Calculated properties

We ran HSE06+D3(BJ) on CH$_{3}$Cl$_{3}$Sn (space group Pnma) ([001]–[010] shear strain: +2.4%) and found that its calculated minimum vertical band gap is 5.115 eV and its hole effective mass (harmonic mean over directions) is 1.346 m_e. We ran r2SCAN+D3(BJ) on SnS$_{2}$ (space group R$\bar{3}$m) and found that its calculated minimum vertical band gap is 1.602 eV. Experiment gives SnS2 (CdI2 type, P-3m1) a smallest direct gap of 2.88 eV (single crystal, forbidden direct transitions, optical absorption). We ran HSE12 on ScAgSe$_{2}$ (space group P$\bar{3}$m1) (biaxially strained by +1.5% in the (10$\bar{1}$0) plane) and found that its calculated minimum vertical band gap is 2.636 eV. We ran SCAN0 on CdAs$_{2}$S$_{4}$ (space group R$\bar{3}$m) and found that its calculated minimum vertical band gap is 2.534 eV. We ran DFT (PBEsol) on Rb2UO4 (space group I4/mmm) and found that its calculated minimum vertical band gap is 1.971 eV. When In$_{5}$Ga$_{3}$P$_{4}$As$_{4}$ (space group Cm) (biaxially strained by +0.5% in the (010) plane) is calculated with B3LYP, the calculated minimum vertical band gap is 1.209 eV. When BaSr$_{2}$Mg$_{3}$O$_{6}$ (space group C2) ([100]–[010] shear strain: +3%) is calculated with HSE12s, the calculated minimum vertical band gap is 5.051 eV and the hole effective mass (harmonic mean over directions) is 2.820 m_e. When LiGaCl$_{4}$ (space group I$\bar{4}$) is calculated with DFT (PBEsol), the calculated minimum vertical band gap is 4.540 eV. We ran r2SCAN meta-GGA on Au2CdSiS3Te (space group Cm) and found that its calculated minimum vertical band gap is 0.875 eV. We ran r2SCAN meta-GGA on CaSc$_{2}$SiO$_{6}$ (space group Cc) (at the lattice parameters of CaAl$_{2}$SiO$_{6}$) and found that its calculated minimum vertical band gap is 5.034 eV. When NaNbO$_{3}$ (space group Pm$\bar{3}$m) (under an applied pressure of 4 GPa) is calculated with v2-sregTM, the calculated minimum vertical band gap is 2.655 eV. Experimentally, NaNbO3 (Pbcm) at ambient pressure has a smallest direct gap of 4.45 eV (295 K, spectroscopic ellipsometry). We ran HSE06@PBE on spinel Ge$_{2}$SiN$_{4}$ (biaxially strained by -0.75% in the (001) plane) and found that its calculated minimum vertical band gap is 2.885 eV. When Ba$_{2}$LuScAu$_{2}$Te$_{6}$ (space group C2/m) is calculated with HSE06 hybrid DFT, the calculated minimum vertical band gap is 1.191 eV. We ran HSE06 hybrid DFT on Ga$_{2}$Al$_{8}$P$_{4}$Sb$_{5}$As (space group C2) (biaxially strained by +1% in the (001) plane) and found that its calculated minimum vertical band gap is 1.348 eV, its E$_{strained}$ − E$_{unstrained}$ is 1.621 meV/atom and its average of the two in-plane principal stresses (tension taken as positive) is 1.085 GPa. When GeF$_{4}$ (space group C2/c) is calculated with LC-ωPBE, the calculated minimum vertical band gap is 14.23 eV. We ran LAK on scheelite-type BaMoO$_{4}$ (space group I4$_{1}$/a) and found that its calculated minimum vertical band gap is 4.675 eV. When it is measured, the optical gap is 4.5 eV (scheelite, powder, ball-milled 5 h at 500 rpm, crystallite size 24 nm, UV-Vis absorption). We ran QSGW on Y2ScInO6 (space group R-3) and found that its calculated minimum vertical band gap is 7.235 eV and its median of the energy distribution of optical transitions is 11.33 eV. We ran PBEsol+D3(BJ) on orthorhombic Bi$_{2}$Se$_{3}$ (biaxially strained by -0.75% in the (001) plane) and found that its calculated minimum vertical band gap is 0.985 eV. In experiments on unstrained Bi2Se3 (tetradymite type, R-3m), the band gap is 0.28 eV. When ScGa$_{2}$AlN$_{4}$ (space group Pm) is calculated with r2SCAN0, the calculated minimum vertical band gap is 5.017 eV. When C10H6Cl6N2O2 (space group P-1) is calculated with evGW0@PBEsol, the calculated minimum vertical band gap is 5.107 eV. We ran r2SCAN+D3(BJ) on CuNCO (space group P2$_{1}$/m) (biaxially strained by +1.5% in the (001) plane) and found that its calculated minimum vertical band gap is 3.313 eV. When C$_{20}$H$_{10}$Br$_{8}$O$_{4}$ (space group P$\bar{1}$) is calculated with rVV10, the calculated minimum vertical band gap is 2.016 eV. When Sr$_{2}$SnCl$_{8}$ (space group C2/m) is calculated with DD-r2SCANH, the calculated minimum vertical band gap is 4.858 eV and the median of the energy distribution of optical transitions is 11.92 eV. We ran r2SCAN meta-GGA on Ca$_{4}$Sb$_{2}$S (space group I$\bar{4}$2d) (biaxially strained by +1% in the (001) plane) and found that its calculated minimum vertical band gap is 1.568 eV.